{"formula": "BaSn3Te4 (barium tin telluride)", "sg": "Pm-3m, no. 221", "xc": "MS-PBEl", "remark": "doubtful: the gap is so narrow that the bands may be inverted", "hole mass (harmonic mean over directions) [m_e]": 0.047}
{"formula": "TaN (tantalum nitride)", "sg": "P-62m, no. 189", "case": "at 4 GPa", "xc": "DFT-r2SCAN", "lowest optical phonon at the zone centre (negative if imaginary) [cm⁻¹]": 151.0}
{"formula": "Mg2Cd2Zn2Te5Se", "sg": "C2, no. 5", "xc": "PET-MAD-S 1.6 (machine-learned potential)", "bulk modulus [GPa]": 42}
{"formula": "Cu2PbO2 (copper lead oxide)", "sg": "C2/c, no. 15", "experimental value": "volume 15.08 Å³/atom (diffraction)", "xc": "SG4", "volume [Å³/atom]": 15}
{"formula": "Fr2AsCl5", "sg": "I4mm, no. 107", "case": "+1.5% biaxial strain in the (001) plane", "xc": "DFT-r2SCAN", "remark": "without LO-TO splitting", "highest zone-center phonon [cm-1]": 366}
{"formula": "HfZrO4 (hafnium zirconium oxide)", "sg": "Cmmm, no. 65", "case": "at 9 GPa", "xc": "WC", "computed band gap [eV]": 3.7}
{"formula": "Cr2P2O7", "sg": "C2/m, no. 12", "xc": "DFT-HSE06", "remark": "not the ground state", "computed band gap [eV]": 4.0}
{"formula": "Mg2Pb4Se5Te", "sg": "P3m1", "xc": "MGGAC", "remark": "doubtful", "electron effective mass [m_e]": 0.54}
{"formula": "HfZrSe2Te2", "sg": "Cm, no. 8", "case": "-1.5% biaxial strain in the (100) plane", "xc": "optPBE-vdW", "volume [Å³/atom]": 29}
{"formula": "Ca2N2F", "sg": "C2/c, no. 15", "xc": "optB86b-vdW", "density of states within about 0.2 eV of the Fermi level [states/eV per atom]": 0.286}
{"formula": "IrAgCu3 intermetallic", "sg": "Cm, no. 8", "case": "+1.2% biaxial strain in the (001) plane", "xc": "DFT-HSE06", "computed band gap [eV]": 0.0}
{"formula": "SrZrF6 (strontium zirconium fluoride)", "sg": "Fm-3m, no. 225", "xc": "r²SCAN+SOC", "remark": "doubtful", "electron effective mass [m_e]": 3.55}